Within MACE-MPA-0 (machine-learned potential), Co6 Fe1 Pt1 (P4/mmm) is found to have a volume of 12 Å³ per atom.

I1 P1 Ti1 (P3m1) was studied in vdW-DF2, where its volume equals 28 Å³ per atom.

Within DFT-PBEsol, Mg1 O7 Zn6 (C2/m) (+2.4% [010] uniaxial strain) is found to have a volume of 10 Å³ per atom.

Within DFT-PBE, PtCo3GeSi3 (Pm) is found to have a volume of 13 Å³ per atom.

Experiment gives unstrained SiO2 (P3221) a volume of 12.56 Å³/atom (diffraction). α-quartz SiO2 (+1% (0001) biaxial strain) was studied in DFT-PBE, where its volume equals 13 Å³ per atom.

Hg2 S2 Se1 Te1 Zn2 (Pm) (-1.5% (001) biaxial strain) was studied in DFT-PBE, where its volume equals 26 Å³ per atom.

In experiments on AgCl (Fm-3m), the volume is 21.33 Å³/atom (diffraction). Within DFT-PBEsol, rocksalt AgCl (Fm-3m) is found to have a volume of 20 Å³ per atom.

Hg2SSe (P3m1) (-3.6% biaxial strain in the (0001) plane) was studied in DFT-PBEsol, where its volume equals 26 Å³ per atom.

TaZn2 (Fd-3m) (+1% uniaxial strain along [111]) was studied in DFT-PBEsol, where its volume equals 14 Å³ per atom.

In the lab, HfO2 (P21/c) shows a volume of 11.53 Å³/atom (diffraction). Within RPBE, HfO2 (Pca21) is found to have a volume of 12 Å³ per atom.

In the lab, unstrained GeO2 (P3121) shows a volume of 13.54 Å³/atom (298 K, diffraction). alpha-quartz GeO2 (-1.5% [1-100] uniaxial strain) was studied in DFT-PBEsol, where its volume equals 14 Å³ per atom.

Ti2Si3C5 (R3m) (+1.6% uniaxial strain along [1-100]) was studied in SevenNet-l3i5+D3(BJ) (machine-learned potential), where its volume equals 11 Å³ per atom.

C2 Si7 Sn3 (P3m1) (P = 8 GPa) was studied in DFT-PBE, where its volume equals 20 Å³ per atom.

Within GFN1-xTB (tight binding), B20 CoSi (P213) (-1.5% uniaxial strain along [110]) is found to have a volume of 11 Å³ per atom.

Within DFT-PBE, As2 Cd4 S1 (P3m1) (-3% (0001) biaxial strain) is found to have a volume of 29 Å³ per atom.

Al1 Ga1 In1 Sb3 (P1) (Cm-type ordering) was studied in DFT-PBEsol, where its volume equals 31 Å³ per atom.